Relaxed structures from a DFT study of Ti on Zn's site in ZnS (F-43m)

They can include metastable forms and reference structures, such as a clean host or a free molecule. Learned potentials proposed many of the starting structures, and made any amorphous part.

A periodic cell (S27TiZn26, charge +2), relaxed in r2SCAN:
54
Lattice="-8.0852 0 8.0852 0 8.0852 8.0852 -8.0852 8.0852 0" pbc="T T T"
Zn -2.747 2.754 0.072
Zn -5.335 5.346 0.057
Zn -2.747 0.07 2.748
Zn -5.387 2.707 2.699
Zn -0.068 2.753 2.744
Zn -2.702 5.392 2.703
Zn -5.343 8.038 2.74
Zn -8.026 5.34 2.753
S -4.042 4.04 4.044
S -6.739 6.744 4.053
S -9.424 9.428 4.056
Zn -5.333 0.073 5.332
Zn -8.023 2.745 5.347
Zn -0.058 5.345 5.335
Zn -2.743 8.034 5.343
Zn -2.697 2.707 5.386
Zn -10.766 5.409 5.404
Zn -5.383 5.391 5.383
Zn -8.084 8.088 5.412
Zn -5.406 10.773 5.405
S -6.742 4.056 6.742
S -9.431 6.74 6.74
S -4.053 6.744 6.741
S -12.113 9.428 6.743
S -6.739 9.431 6.739
S -9.426 12.118 6.744
Zn -5.339 2.753 8.016
Zn -2.749 5.345 8.026
Zn -8.084 5.42 8.084
Zn -10.758 8.09 8.086
Zn -5.414 8.089 8.084
Zn -8.085 10.764 8.084
Ti -8.077 16.115 8.091
S -9.427 4.059 9.429
S -12.115 6.744 9.431
S -6.739 6.739 9.433
S -14.864 9.407 9.386
S -9.43 9.431 9.43
S -4.056 9.427 9.428
S -12.129 12.122 9.445
S -6.742 12.118 9.426
S -9.437 14.833 9.431
Zn -5.404 5.408 10.765
Zn -8.086 8.091 10.758
Zn -10.766 10.771 10.765
S -9.429 6.744 12.118
S -12.128 9.45 12.13
S -6.744 9.429 12.116
S -14.811 12.123 12.125
S -9.446 12.119 12.134
S -12.126 14.812 12.127
S -12.123 12.121 14.812
S -14.818 14.835 14.821
S -9.382 9.394 14.88

A periodic cell (S27TiZn26, atomic moments summing to 1.6 μB), relaxed in r2SCAN with forces of up to 0.22 eV/Å left:
54
Lattice="-8.0852 0 8.0852 0 8.0852 8.0852 -8.0852 8.0852 0" pbc="T T T"
Zn -2.712 2.72 0.008
Zn -2.712 0.007 2.712
Zn -5.388 2.702 2.693
Zn -0.004 2.718 2.713
Zn -8.084 5.374 2.72
Zn -2.697 5.392 2.694
S -4.044 4.041 4.046
S -6.731 6.735 4.043
S -9.433 9.431 4.048
Zn -5.372 0.005 5.372
Zn -8.083 2.717 5.372
Zn -2.695 2.702 5.391
Zn -10.779 5.398 5.391
Zn -5.391 5.395 5.393
Zn -8.084 8.089 5.389
S -6.736 4.04 6.737
S -9.434 6.738 6.738
S -4.042 6.738 6.734
S -12.125 9.431 6.736
S -6.735 9.429 6.737
S -9.431 12.126 6.739
Zn -5.37 2.719 8.082
Zn -13.45 5.371 8.087
Zn -8.083 5.399 8.082
Zn -2.719 5.374 8.081
Zn -10.783 8.091 8.086
Zn -5.392 8.087 8.086
Zn -8.083 10.785 8.084
Ti -8.084 16.151 8.088
S -9.428 4.048 9.434
S -12.127 6.735 9.436
S -6.739 6.736 9.438
S -9.431 9.431 9.433
S -4.046 9.429 9.433
S -12.127 12.124 9.444
S -6.737 12.127 9.435
S -14.762 9.497 9.491
S -9.5 14.751 9.499
Zn -5.39 5.399 10.78
Zn -13.454 8.093 10.8
Zn -8.086 8.093 10.784
Zn -10.779 10.781 10.779
S -9.434 6.731 12.125
S -12.127 9.446 12.132
S -6.732 9.434 12.126
S -14.815 12.125 12.124
S -9.444 12.122 12.131
S -12.125 14.819 12.128
Zn -8.086 5.374 13.453
Zn -10.796 8.09 13.454
Zn -13.479 10.787 13.476
S -9.493 9.496 14.767
S -12.122 12.121 14.814
S -14.754 14.753 14.759

A periodic cell (S27TiZn26, charge -2), relaxed in r2SCAN:
54
Lattice="-8.0852 0 8.0852 0 8.0852 8.0852 -8.0852 8.0852 0" pbc="T T T"
Zn -2.782 2.779 0.03
Zn -2.656 0.019 2.647
Zn -5.407 2.766 2.7
Zn -0.026 2.783 2.781
Zn -5.347 8.088 2.78
S -4.039 4.101 4.042
S -6.756 6.746 4.041
S -9.457 9.472 4.066
Zn -2.698 2.758 5.404
Zn -5.425 5.439 5.41
Zn -8.089 8.108 5.382
Zn -2.772 8.091 5.358
Zn -7.6 2.018 5.967
S -6.746 4.178 6.721
S -9.44 6.756 6.726
S -4.059 6.75 6.743
S -12.056 9.396 6.665
S -6.733 9.467 6.725
S -9.417 12.183 6.73
Zn -5.917 2.133 7.671
Ti -7.948 0.254 7.949
Zn -13.468 5.432 8.051
Zn -8.071 5.428 8.061
Zn -10.758 8.129 8.076
Zn -5.392 8.113 8.085
Zn -8.082 10.829 8.08
Zn -10.81 13.485 8.145
S -12.164 12.057 9.322
S -9.435 4.075 9.439
S -12.124 6.78 9.431
S -6.733 6.755 9.435
S -9.422 9.469 9.422
S -6.734 12.184 9.418
S -9.384 14.884 9.369
S -4.077 9.474 9.458
S -14.808 9.472 9.709
Zn -13.4 13.428 10.674
Zn -10.773 5.441 10.774
Zn -8.079 8.13 10.759
Zn -10.763 10.945 10.757
Zn -8.166 13.482 10.796
S -6.656 9.391 12.05
S -12.036 14.764 12.031
S -9.429 6.78 12.127
S -12.106 9.501 12.114
S -9.33 12.056 12.15
S -14.796 12.195 12.133
Zn -10.672 13.427 13.382
Zn -13.363 16.114 13.365
Zn -8.051 5.443 13.474
Zn -13.458 10.825 13.46
S -14.738 14.834 14.749
S -9.703 9.466 14.829
S -12.121 12.192 14.79

A periodic cell (S27TiZn26, charge -2, atomic moments summing to 2.6 μB), relaxed in r2SCAN with forces of up to 0.14 eV/Å left:
54
Lattice="-8.0852 0 8.0852 0 8.0852 8.0852 -8.0852 8.0852 0" pbc="T T T"
Zn -2.718 2.716 0.008
Zn -5.389 8.072 2.699
S -4.04 4.035 4.045
S -9.426 9.428 4.048
S -6.731 6.719 4.051
Zn -8.071 2.714 5.366
Zn -5.394 5.382 5.402
Zn -2.73 8.037 5.353
Zn -8.078 8.084 5.387
Zn -10.779 10.777 5.393
S -6.73 4.024 6.749
S -9.427 6.73 6.743
S -4.043 6.713 6.745
S -12.125 9.427 6.745
S -6.731 9.428 6.743
S -9.43 12.122 6.738
Zn -8.081 5.383 8.09
Zn -10.784 8.084 8.093
Zn -5.378 8.086 8.087
Zn -13.466 10.777 8.127
Zn -8.079 10.792 8.091
Zn -10.754 13.488 8.119
S -9.423 4.024 9.439
S -12.123 6.72 9.437
S -6.733 6.733 9.435
S -9.428 9.428 9.438
S -4.033 9.42 9.443
S -12.112 12.129 9.445
S -6.726 12.119 9.444
S -14.755 9.456 9.502
S -9.427 14.804 9.454
Zn -10.771 5.382 10.773
Zn -8.084 8.085 10.788
Zn -16.131 10.777 10.79
Zn -10.78 10.782 10.797
Zn -5.385 10.769 10.783
Zn -13.471 13.472 10.783
Zn -8.092 13.489 10.769
Zn -10.757 16.136 10.778
S -9.426 6.714 12.124
S -12.139 9.431 12.116
S -6.727 9.42 12.132
S -14.809 12.128 12.143
S -9.431 12.139 12.121
S -12.125 14.818 12.133
Zn -13.459 10.781 13.474
Zn -16.138 13.489 13.496
Zn -10.78 13.471 13.476
Zn -13.482 16.137 13.497
S -9.61 9.569 14.641
S -12.138 12.141 14.824
S -14.81 14.809 14.826
Ti -8.189 8.268 16.074
Zn -13.493 13.494 16.158

A periodic cell (S27TiZn26, charge -2, atomic moments summing to 1.5 μB), relaxed in r2SCAN with forces of up to 0.18 eV/Å left:
54
Lattice="-8.0852 0 8.0852 0 8.0852 8.0852 -8.0852 8.0852 0" pbc="T T T"
Zn -2.725 2.717 0.019
Zn -8.087 5.398 2.693
Zn -2.692 5.386 2.693
S -4.038 4.028 4.047
S -6.728 6.729 4.048
S -9.427 9.429 4.039
Zn -8.057 2.716 5.358
Zn -10.775 5.386 5.396
Zn -5.391 5.386 5.395
Zn -2.727 8.023 5.357
Zn -8.079 8.087 5.385
Zn -10.776 10.774 5.395
S -6.724 4.029 6.744
S -9.424 6.734 6.745
S -12.132 9.429 6.744
S -6.731 9.427 6.745
S -9.43 12.124 6.741
S -4.046 6.707 6.752
Zn -13.481 5.401 8.08
Zn -8.083 5.379 8.087
Zn -10.786 8.086 8.09
Zn -5.381 8.084 8.089
Zn -13.476 10.774 8.123
Zn -8.08 10.791 8.091
Zn -10.759 13.484 8.121
S -9.427 4.028 9.445
S -12.124 6.729 9.442
S -6.737 6.729 9.434
S -9.427 9.427 9.438
S -4.036 9.417 9.448
S -12.117 12.122 9.447
S -6.727 12.121 9.443
S -14.772 9.446 9.486
S -9.424 14.798 9.455
Zn -13.46 8.096 10.797
Zn -8.082 8.085 10.789
Zn -16.134 10.776 10.782
Zn -10.771 10.785 10.801
Zn -5.386 10.77 10.782
Zn -13.47 13.477 10.784
Zn -10.758 16.137 10.774
S -9.419 6.707 12.123
S -12.123 9.438 12.132
S -6.72 9.415 12.131
S -14.806 12.123 12.138
S -9.429 12.14 12.126
S -12.123 14.818 12.134
Zn -13.456 10.784 13.484
Zn -16.136 13.483 13.495
Zn -13.483 16.137 13.499
S -9.625 9.593 14.624
S -12.132 12.141 14.827
S -14.806 14.8 14.83
Ti -8.229 8.268 16.03

A periodic cell (S27TiZn26, charge -4), relaxed in r2SCAN with forces of up to 0.14 eV/Å left:
54
Lattice="-8.0852 0 8.0852 0 8.0852 8.0852 -8.0852 8.0852 0" pbc="T T T"
Zn -2.028 2.029 0.635
S -4.08 4.097 4.007
S -6.776 6.789 3.981
S -9.476 9.457 4.046
Zn -5.453 5.476 5.342
Zn -2.731 2.741 5.359
Zn -8.107 8.113 5.367
Zn -7.429 2.016 6.061
Zn -2.016 7.438 6.069
S -6.726 4.167 6.721
S -9.475 6.764 6.695
S -12.123 9.455 6.699
S -6.761 9.47 6.7
S -9.464 12.136 6.709
S -4.159 6.721 6.754
Zn -8.124 5.437 8.043
Zn -5.477 2.679 8.056
Zn -2.708 5.454 8.095
Zn -10.8 8.112 8.066
Zn -5.431 8.131 8.06
Zn -8.108 10.806 8.062
S -9.449 4.172 9.444
S -12.188 6.788 9.394
S -6.767 6.758 9.403
S -14.826 9.435 9.431
S -9.469 9.47 9.412
S -12.147 12.114 9.416
S -6.782 12.185 9.393
S -9.453 14.829 9.435
S -4.158 9.436 9.466
Zn -8.122 2.676 10.687
Zn -10.83 5.477 10.72
Zn -8.112 8.126 10.743
Zn -2.71 8.086 10.729
Zn -5.448 10.851 10.723
Zn -5.406 5.391 10.763
Zn -13.465 8.235 10.789
Zn -8.206 13.488 10.783
Zn -10.82 10.836 10.89
S -9.412 6.712 12.016
S -6.701 9.431 12.009
S -12.111 9.411 12.142
S -14.836 12.11 12.104
S -9.394 12.13 12.134
S -12.14 14.812 12.122
Zn -13.365 10.833 13.434
Zn -10.817 13.372 13.438
Zn -8.07 5.44 13.461
Zn -5.448 8.083 13.47
S -9.788 9.803 14.448
S -14.826 14.818 14.806
S -12.119 12.125 14.861
Ti -8.469 8.475 15.788
Zn -13.472 13.481 16.052

A periodic cell (S27TiZn26, charge -3, atomic moments summing to 0.8 μB), relaxed in r2SCAN with forces of up to 0.20 eV/Å left:
54
Lattice="-8.0852 0 8.0852 0 8.0852 8.0852 -8.0852 8.0852 0" pbc="T T T"
Zn -2.037 1.967 0.655
S -4.071 4.076 4.026
S -6.748 6.791 4.003
S -9.45 9.457 4.049
Zn -8.038 2.778 5.301
Zn -2.715 2.724 5.367
Zn -5.442 5.439 5.356
Zn -8.093 8.12 5.379
Zn -2.024 7.381 6.098
S -6.737 4.067 6.719
S -9.452 6.748 6.704
S -12.133 9.456 6.718
S -6.742 9.462 6.713
S -9.446 12.104 6.726
S -4.191 6.69 6.781
Zn -5.386 2.726 8.105
Zn -8.118 5.405 8.068
Zn -2.66 5.463 8.069
Zn -10.79 8.098 8.076
Zn -5.443 8.112 8.084
Zn -8.09 10.786 8.071
S -9.446 4.127 9.442
S -6.768 6.736 9.428
S -12.167 6.774 9.402
S -14.819 9.458 9.373
S -9.453 9.457 9.426
S -12.118 12.144 9.437
S -6.744 12.153 9.397
S -4.176 9.396 9.511
S -9.455 14.798 9.485
Zn -8.078 2.708 10.71
Zn -10.817 5.442 10.726
Zn -8.092 13.518 10.742
Zn -5.417 5.379 10.789
Zn -8.113 8.104 10.766
Zn -2.692 8.083 10.761
Zn -13.459 8.229 10.759
Zn -5.435 10.82 10.764
Zn -10.856 10.76 10.851
S -9.415 6.694 12.022
S -6.731 9.436 12.105
S -14.831 12.115 12.138
S -9.441 12.195 12.059
S -12.135 14.805 12.136
S -12.118 9.391 12.154
Zn -13.364 10.827 13.442
Zn -8.086 5.453 13.497
Zn -10.851 13.403 13.511
Zn -13.48 16.153 13.476
S -9.669 9.766 14.428
S -14.804 14.849 14.819
S -12.099 12.087 14.886
Ti -8.488 8.371 15.864
Zn -13.441 13.476 16.062

A periodic cell (S27TiZn26, charge -3, atomic moments summing to 2 μB), relaxed in r2SCAN with forces of up to 0.12 eV/Å left:
54
Lattice="-8.0852 0 8.0852 0 8.0852 8.0852 -8.0852 8.0852 0" pbc="T T T"
Zn -2.772 2.769 0.001
Zn -5.401 2.753 2.684
Zn -0.004 2.775 2.778
Zn -5.358 8.09 2.764
S -4.043 4.092 4.044
S -6.759 6.746 4.029
S -9.456 9.465 4.051
Zn -2.685 2.752 5.399
Zn -5.414 5.468 5.408
Zn -8.09 8.107 5.373
Zn -2.765 8.095 5.359
Zn -7.613 2.061 5.953
S -6.722 4.218 6.732
S -9.444 6.757 6.728
S -12.037 9.398 6.662
S -6.729 9.463 6.726
S -9.429 12.184 6.738
S -4.036 6.749 6.751
Zn -5.937 2.095 7.642
Ti -7.955 0.267 7.967
Zn -13.483 5.433 8.05
Zn -8.068 5.436 8.063
Zn -10.765 8.128 8.082
Zn -5.379 8.108 8.085
Zn -8.085 10.828 8.078
Zn -10.807 13.496 8.184
S -12.171 12.054 9.333
S -9.438 4.071 9.439
S -12.124 6.77 9.431
S -6.732 6.76 9.441
S -9.427 9.47 9.427
S -6.739 12.178 9.424
S -9.372 14.877 9.368
S -4.054 9.466 9.453
S -14.767 9.511 9.727
Zn -13.391 13.431 10.683
Zn -10.732 16.147 10.726
Zn -10.775 5.435 10.775
Zn -8.087 8.126 10.764
Zn -10.771 10.949 10.768
Zn -8.191 13.491 10.796
S -6.659 9.393 12.034
S -9.432 6.769 12.129
S -12.095 9.492 12.094
S -14.789 12.194 12.132
S -12.061 14.779 12.062
S -9.333 12.05 12.166
Zn -13.442 10.813 13.44
Zn -10.684 13.425 13.384
Zn -13.41 16.122 13.411
Zn -8.049 5.436 13.487
S -9.717 9.505 14.769
S -12.129 12.19 14.789
S -14.753 14.799 14.757

A periodic cell (S27TiZn26, charge -1, atomic moments summing to 2.1 μB), relaxed in r2SCAN with forces of up to 0.16 eV/Å left:
54
Lattice="-8.0852 0 8.0852 0 8.0852 8.0852 -8.0852 8.0852 0" pbc="T T T"
Zn -2.73 2.725 0.009
Zn -8.085 5.395 2.695
S -4.039 4.033 4.048
S -6.728 6.733 4.048
S -9.427 9.43 4.039
Zn -8.069 2.723 5.355
Zn -10.778 5.386 5.391
Zn -5.393 5.391 5.395
Zn -2.714 8.035 5.369
Zn -8.083 8.087 5.385
Zn -10.776 10.775 5.394
S -6.727 4.031 6.743
S -9.428 6.732 6.745
S -12.132 9.431 6.742
S -6.731 9.426 6.741
S -9.43 12.122 6.74
S -4.046 6.713 6.751
Zn -13.48 5.397 8.083
Zn -8.083 5.382 8.086
Zn -10.787 8.089 8.088
Zn -5.382 8.088 8.09
Zn -13.473 10.779 8.122
Zn -8.08 10.79 8.089
Zn -10.759 13.485 8.119
S -9.428 4.033 9.442
S -12.123 6.731 9.44
S -6.735 6.729 9.436
S -9.429 9.427 9.439
S -4.034 9.419 9.445
S -12.117 12.124 9.445
S -6.728 12.116 9.443
S -14.775 9.451 9.483
S -9.43 14.787 9.464
Zn -10.777 5.389 10.777
Zn -13.464 8.099 10.791
Zn -8.081 8.089 10.788
Zn -16.135 10.781 10.784
Zn -10.778 10.783 10.799
Zn -5.386 10.771 10.782
Zn -13.469 13.474 10.786
Zn -10.759 16.133 10.776
S -9.419 6.712 12.122
S -12.118 9.43 12.138
S -6.722 9.419 12.134
S -14.81 12.125 12.138
S -9.434 12.137 12.122
S -12.124 14.818 12.132
Zn -13.457 10.783 13.477
Zn -16.138 13.484 13.494
Zn -13.481 16.134 13.496
S -9.603 9.584 14.649
S -12.135 12.14 14.821
S -14.796 14.789 14.824
Ti -8.213 8.229 16.045

A periodic cell (S27TiZn26, charge +1, atomic moments summing to 0.9 μB), relaxed in r2SCAN with forces of up to 0.16 eV/Å left:
54
Lattice="-8.0852 0 8.0852 0 8.0852 8.0852 -8.0852 8.0852 0" pbc="T T T"
Zn -2.722 2.738 0.041
Zn -5.333 5.344 0.037
Zn -2.738 0.047 2.739
Zn -5.391 2.704 2.698
Zn -0.029 2.73 2.716
Zn -8.066 5.366 2.73
Zn -2.697 5.396 2.7
Zn -5.355 8.072 2.731
S -4.04 4.039 4.042
S -6.739 6.739 4.043
S -9.424 9.434 4.048
Zn -5.349 0.046 5.345
Zn -8.056 2.726 5.373
Zn -2.695 2.703 5.388
Zn -10.77 5.403 5.4
Zn -5.388 5.394 5.383
Zn -0.022 5.368 5.354
Zn -8.084 8.091 5.399
Zn -2.726 8.069 5.359
Zn -5.398 10.775 5.398
S -6.743 4.056 6.736
S -9.43 6.74 6.739
S -4.049 6.74 6.734
S -12.12 9.432 6.739
S -6.739 9.43 6.741
S -9.425 12.125 6.735
Zn -5.361 2.742 8.043
Zn -2.751 5.346 8.045
Zn -8.087 5.41 8.086
Zn -10.772 8.09 8.085
Zn -5.398 8.092 8.083
Zn -8.086 10.777 8.086
Ti -8.08 16.121 8.089
S -9.427 4.054 9.437
S -12.122 6.741 9.438
S -6.737 6.74 9.431
S -14.789 9.445 9.427
S -9.431 9.428 9.432
S -4.05 9.433 9.433
S -12.136 12.118 9.446
S -6.743 12.125 9.435
S -9.506 14.794 9.449
Zn -5.401 5.404 10.771
Zn -8.086 8.089 10.77
Zn -10.771 10.779 10.771
S -9.43 6.741 12.127
S -12.123 9.45 12.129
S -6.746 9.433 12.123
S -14.813 12.119 12.126
S -9.439 12.118 12.135
S -12.127 14.809 12.129
S -9.46 9.439 14.834
S -12.117 12.114 14.81
S -14.75 14.792 14.806

A periodic cell (S64TiZn63, charge +2), relaxed in r2SCAN:
128
Lattice="-10.7802 0 10.7802 0 10.7802 10.7802 -10.7802 10.7802 0" pbc="T T T"
Zn -5.39 5.392 0.006
Zn -2.762 2.764 0.073
Zn -8.024 8.028 0.062
Zn -5.407 2.709 2.706
Zn -8.075 5.381 2.705
Zn -2.706 5.411 2.707
Zn -5.377 8.078 2.705
Zn -2.762 0.072 2.763
Zn -0.071 2.764 2.761
Zn -10.715 8.024 2.76
Zn -8.024 10.718 2.757
S -4.04 4.042 4.041
S -6.738 6.739 4.043
S -9.435 9.437 4.058
S -12.124 12.125 4.061
Zn -5.39 0.01 5.39
Zn -8.076 2.71 5.375
Zn -2.705 2.71 5.406
Zn -10.775 5.391 5.392
Zn -5.39 5.391 5.391
Zn -0.006 5.392 5.39
Zn -13.473 8.09 5.404
Zn -8.075 8.078 5.405
Zn -2.705 8.078 5.377
Zn -10.78 10.782 5.426
Zn -5.39 10.776 5.39
Zn -8.088 13.475 5.404
S -6.739 4.042 6.74
S -9.437 6.737 6.737
S -4.042 6.739 6.739
S -12.129 9.431 6.743
S -6.736 9.436 6.738
S -14.823 12.124 6.738
S -9.43 12.13 6.744
S -12.123 14.825 6.738
Zn -8.016 0.074 8.016
Zn -10.713 2.76 8.024
Zn -0.062 8.027 8.024
Zn -2.757 10.717 8.024
Zn -5.374 2.71 8.075
Zn -13.473 5.406 8.088
Zn -8.075 5.409 8.075
Zn -2.705 5.381 8.076
Zn -16.157 8.09 8.088
Zn -10.777 8.091 8.089
Zn -5.404 8.078 8.076
Zn -13.471 10.786 8.089
Zn -8.089 10.778 8.089
Zn -10.784 13.474 8.089
Zn -5.404 13.474 8.088
Zn -8.088 16.16 8.088
S -9.437 4.059 9.436
S -12.13 6.743 9.431
S -6.737 6.737 9.438
S -14.817 9.431 9.431
S -9.433 9.433 9.434
S -4.057 9.436 9.437
S -17.5 12.126 9.437
S -12.127 12.127 9.434
S -6.743 12.13 9.431
S -14.822 14.825 9.438
S -9.431 14.818 9.431
S -12.123 17.506 9.437
Zn -8.02 2.764 10.71
Zn -2.756 8.027 10.719
Zn -10.78 5.428 10.78
Zn -5.391 5.392 10.775
Zn -13.472 8.091 10.784
Zn -8.089 8.091 10.777
Zn -16.134 10.782 10.781
Zn -10.78 10.782 10.78
Zn -5.426 10.782 10.78
Zn -13.471 13.474 10.777
Zn -8.089 13.474 10.784
Zn -10.781 16.139 10.78
Ti -10.778 21.547 10.783
S -12.125 4.061 12.126
S -14.824 6.738 12.124
S -9.431 6.742 12.13
S -17.503 9.437 12.125
S -12.127 9.433 12.128
S -6.742 9.431 12.13
S -20.242 12.108 12.098
S -14.817 12.13 12.13
S -9.433 12.126 12.127
S -4.06 12.125 12.126
S -17.519 14.821 12.136
S -12.129 14.818 12.13
S -6.737 14.825 12.124
S -14.821 17.519 12.135
S -9.436 17.505 12.124
S -12.114 20.235 12.115
Zn -8.088 5.407 13.473
Zn -10.784 8.091 13.472
Zn -5.404 8.09 13.473
Zn -13.472 10.778 13.472
Zn -8.089 10.786 13.472
Zn -16.157 13.475 13.473
Zn -10.777 13.474 13.472
Zn -13.473 16.159 13.473
S -12.123 6.738 14.825
S -14.823 9.436 14.824
S -9.431 9.431 14.819
S -17.52 12.135 14.821
S -12.13 12.13 14.818
S -6.737 12.124 14.825
S -20.204 14.821 14.821
S -14.823 14.823 14.824
S -9.437 14.825 14.823
S -17.516 17.517 14.825
S -12.135 17.518 14.823
S -14.822 20.205 14.823
Zn -10.781 10.782 16.135
Zn -8.088 8.09 16.157
Zn -13.473 13.475 16.157
Zn -16.17 16.172 16.171
S -12.124 9.437 17.505
S -14.821 12.135 17.521
S -9.437 12.126 17.502
S -17.517 14.824 17.518
S -12.136 14.82 17.522
S -20.205 17.519 17.52
S -14.824 17.517 17.517
S -17.518 20.205 17.519
S -12.097 12.102 20.248
S -14.821 14.821 20.205
S -17.519 17.52 20.206
S -20.226 20.237 20.227

A periodic cell (S64TiZn63, atomic moments summing to 1.6 μB), relaxed in r2SCAN:
128
Lattice="-10.7802 0 10.7802 0 10.7802 10.7802 -10.7802 10.7802 0" pbc="T T T"
Zn -5.389 5.39 0.001
Ti -10.778 10.777 0.001
Zn -5.39 2.696 2.696
Zn -8.085 5.389 2.695
Zn -2.695 5.39 2.695
Zn -5.389 8.085 2.695
S -4.043 4.042 4.043
S -6.738 6.736 4.042
S -9.431 9.431 4.041
S -12.128 12.127 4.042
Zn -5.39 0.002 5.39
Zn -8.084 2.696 5.389
Zn -2.695 2.696 5.39
Zn -10.778 5.39 5.391
Zn -5.391 5.391 5.39
Zn -0.001 5.39 5.389
Zn -13.476 8.086 5.393
Zn -8.085 8.086 5.391
Zn -2.695 8.085 5.389
Zn -10.78 10.781 5.388
Zn -5.389 10.779 5.39
Zn -8.085 13.477 5.393
S -6.737 4.042 6.739
S -9.431 6.735 6.737
S -4.042 6.736 6.739
S -12.127 9.432 6.737
S -6.736 9.431 6.737
S -14.823 12.126 6.737
S -9.433 12.126 6.738
S -12.127 14.822 6.737
Zn -5.389 2.696 8.084
Zn -13.476 5.394 8.084
Zn -8.086 5.391 8.086
Zn -2.695 5.39 8.085
Zn -16.166 8.086 8.084
Zn -10.78 8.086 8.084
Zn -5.39 8.086 8.085
Zn -13.476 10.781 8.085
Zn -8.085 10.781 8.085
Zn -10.781 13.476 8.085
Zn -5.393 13.477 8.084
Zn -8.085 16.168 8.085
S -9.432 4.039 9.433
S -12.127 6.736 9.433
S -6.736 6.735 9.432
S -14.823 9.432 9.434
S -9.432 9.431 9.433
S -4.04 9.431 9.432
S -17.519 12.127 9.431
S -12.127 12.126 9.433
S -6.737 12.126 9.433
S -14.823 14.822 9.432
S -9.433 14.821 9.434
S -12.128 17.519 9.431
Zn -10.78 5.391 10.78
Zn -5.39 5.39 10.778
Zn -13.476 8.086 10.781
Zn -8.084 8.085 10.78
Zn -16.172 10.782 10.78
Zn -10.78 10.781 10.78
Zn -5.388 10.781 10.781
Zn -18.843 13.498 10.786
Zn -13.475 13.477 10.78
Zn -8.084 13.477 10.781
Zn -10.78 16.174 10.78
Zn -13.499 18.844 10.786
S -12.127 4.04 12.128
S -14.822 6.734 12.129
S -9.432 6.736 12.128
S -17.518 9.43 12.13
S -12.127 9.431 12.128
S -6.737 9.432 12.128
S -14.822 12.125 12.127
S -9.432 12.126 12.128
S -4.041 12.126 12.129
S -17.506 14.833 12.135
S -12.126 14.822 12.127
S -6.736 14.822 12.128
S -14.834 17.504 12.135
S -9.431 17.519 12.129
S -20.158 12.182 12.182
S -12.181 20.157 12.181
Zn -8.084 5.394 13.476
Zn -10.78 8.086 13.476
Zn -5.393 8.086 13.476
Zn -18.842 10.788 13.498
Zn -13.475 10.781 13.475
Zn -8.084 10.781 13.476
Zn -21.554 13.498 13.497
Zn -16.167 13.476 13.475
Zn -10.78 13.476 13.475
Zn -13.476 16.167 13.476
Zn -10.787 18.844 13.499
Zn -13.496 21.556 13.497
S -12.127 6.735 14.824
S -14.822 9.431 14.824
S -9.433 9.432 14.824
S -17.505 12.134 14.835
S -12.126 12.125 14.823
S -6.736 12.126 14.824
S -20.206 14.832 14.834
S -14.823 14.821 14.824
S -9.432 14.822 14.824
S -17.517 17.516 14.824
S -12.134 17.504 14.835
S -14.833 20.206 14.834
Zn -8.084 8.086 16.167
Zn -10.78 10.782 16.172
Zn -13.475 13.476 16.167
Zn -16.17 16.171 16.17
S -12.128 9.43 17.519
S -14.833 12.134 17.507
S -9.43 12.127 17.519
S -17.517 14.822 17.517
S -12.134 14.832 17.507
S -20.206 17.504 17.506
S -14.822 17.516 17.517
S -17.506 20.206 17.507
Zn -13.496 10.788 18.843
Zn -10.786 13.497 18.844
Zn -21.554 18.844 18.841
Zn -18.844 21.555 18.844
S -12.181 12.181 20.161
S -14.833 14.832 20.206
S -17.505 17.504 20.206
S -20.157 20.156 20.159
Zn -13.496 13.498 21.556
Zn -18.841 18.843 21.554
